DFT results

r2SCAN+rVV10 gives neutral S_Sn in 2H-SnS₂ [P3̄m1, no. 164] (27 atoms/cell) a calculated widest gap near the Fermi level of 1.703 eV and a calculated gap between filled and empty levels of 1.703 eV. In the lab, SnS2 (P-3m1) shows a band gap of 2.1 eV (n-type).

r2SCAN gives neutral Hᵢ in rhombohedral CsCdN₃O₆ [R3, no. 146] (33 atoms/cell) (remark: doubtful) a calculated widest gap near the Fermi level of 1.500 eV.

HSE06 gives neutral V_In (next to 4 As) in monoclinic In₄Ga₂PAs₅ [C2, no. 5] (36 atoms/cell) a calculated widest gap near the Fermi level of 0.495 eV and a calculated gap between filled and empty levels of 0.000 eV.

r2SCAN predicts that Ag_Cd (site 1 of 3) in monoclinic Cd₃Zn₂S₄Te [C2, no. 5] (1 in every 9 substituted) (remark: doubtful) has a calculated widest gap near the Fermi level of 0.500 eV.

GW (G0W0 from r2SCAN) predicts that neutral Tiᵢ in monoclinic Hf₂TiGeO₈ [P2, no. 3] (36 atoms/cell) has a calculated widest gap near the Fermi level of 1.975 eV and a calculated gap between filled and empty levels of 1.644 eV.

DSH gives neutral Al_P in lacroixite (NaAlPO₄F) (48 atoms/cell) (remark: doubtful) a calculated widest gap near the Fermi level of 5.390 eV.

HSE06 gives Sn_Bi in monoclinic Bi₂SSe₂ [C2/m, no. 12] (1 in every 14 substituted) a calculated widest gap near the Fermi level of 0.753 eV and a calculated gap between filled and empty levels of 0.000 eV.

HSE06+D3(BJ) gives Br_Te in tetradymite (Bi₂Te₂S) [R3̄m, no. 166] (1 in every 14 substituted) a calculated widest gap near the Fermi level of 0.435 eV and a calculated gap between filled and empty levels of 0.000 eV. Experimentally, undoped Bi2Te2S (R-3m) has a band gap of 0.22 eV (polycrystal, from the Seebeck coefficient against temperature).

HSE06 gives neutral Sb_As (site 3 of 3) in tetragonal Ga₃As₂Sb [P4̄m2, no. 115] (24 atoms/cell) a calculated widest gap near the Fermi level of 0.820 eV and a calculated gap between filled and empty levels of 0.820 eV.

HSE06+D3(BJ) gives ZrTi4S10 [P-3m1] a calculated widest gap near the Fermi level of 0.522 eV and a calculated gap between filled and empty levels of 0.522 eV.

HSE06 predicts that Si substituting for P in AgIn3P2Se2 [P-4m2] (1 in 8) has a calculated widest gap near the Fermi level of 0.756 eV and a calculated gap between filled and empty levels of 0.000 eV.

HISS predicts that Ca2Au4SO7 [P1] (middle pair) has a calculated widest gap near the Fermi level of 3.489 eV and a calculated gap between filled and empty levels of 3.489 eV.

optB88-vdW gives S_Se (site 2 of 2) in rhombohedral NaCrSe₂ [R3m, no. 160] (1 in every 14 substituted) a calculated widest gap near the Fermi level of 0.771 eV and a calculated gap between filled and empty levels of 0.771 eV.

DD-r2SCANH gives tetragonal SrCuSeF [P4/nmm, no. 129] a calculated widest gap near the Fermi level of 3.101 eV and a calculated gap between filled and empty levels of 3.101 eV. Measurements on SrCuSeF (P4/nmm) find a band gap of 2.8 eV (film, UV-vis-NIR optical transmission).

HSE06 predicts that Sc2InN3 [Pmmm] has a calculated widest gap near the Fermi level of 1.759 eV and a calculated gap between filled and empty levels of 1.759 eV.

r2SCAN+rVV10 gives a neutral F interstitial in BaOsCoO6 [P312] (27-atom cell) a calculated widest gap near the Fermi level of 0.289 eV and a calculated gap between filled and empty levels of 0.000 eV.